Computed values

SiCl3 (R-3), -1.6% biaxial strain in the (0001) plane | rev-vdW-DF2 | CBM effective mass 1.39 m₀
monoclinic Co₂Cu₃Ni₃ (Pm, no. 6) | r2SCAN | formation energy per atom 0.07 eV per atom
orthorhombic Sc₃HfCo₄ (Pmmm, no. 47) | PBEsol | magnetic moment per atom 0.16 μB/atom
Pb2Mo2NO5 (P4/mmm) | r2SCAN | computed VBM–CBM gap 0.00 eV
tetragonal NbPt₂Ni (I4/mmm, no. 139), on the lattice of HfPt2Ni | rev-vdW-DF2 | D(E) averaged from about 0.2 eV below to about 0.2 eV above E_F 0.526 states/eV per atom | average v_F 4.073 10⁵ m/s | largest local spin magnetic moment μ_spin 0.000 μB
monoclinic BaSiS₃ (C2/m, no. 12), on the lattice of BaSiSe3 | PBEsol | CBM effective mass 0.73 m₀
CuMn2InS4 (I-42m) | SevenNet-0 (machine-learned potential) | shear modulus (VRH average) 14.85 GPa | VRH Young's modulus 40.89 GPa | Poisson's ratio (Voigt–Reuss–Hill average) 0.377 | polycrystalline P-wave velocity 4.356 km/s | isotropic aggregate V_S 1.934 km/s | Debye characteristic temperature from elastic data 232.7 K
rhombohedral Fe₃PtSi₄ (R3, no. 146) | PBEsol | formation energy per atom -0.59 eV per atom
tetragonal CaPt₂GaPb (P4/nmm, no. 129), -0.8% biaxial strain in the (001) plane | r2SCAN | volume 21.0 Å3/atom
monoclinic Ta₂PdS₆ (C2/m, no. 12), -0.75% biaxial strain in the (001) plane | r2SCAN+D3(BJ) | computed VBM–CBM gap 0.00 eV; vs lab value: Ta2PdS6 (C2/m): band gap = 0.82 eV (nanostructure, 3 layers)
triclinic C₄H₅N₃O₂ (P1, no. 1), at 4.5 GPa | rVV10 (remark: without LO-TO splitting) | ω_max(Γ) 3185 1/cm
tetragonal Sc₃CoPt₂ (P4/mmm, no. 123), +0.75% biaxial strain in the (001) plane | PBEsol+DMFT | largest persistent d-electron local moment in the paramagnet 0.493 μB | largest equal-time local magnetic moment of any d shell 1.516 μB | QP mass enhancement 1.478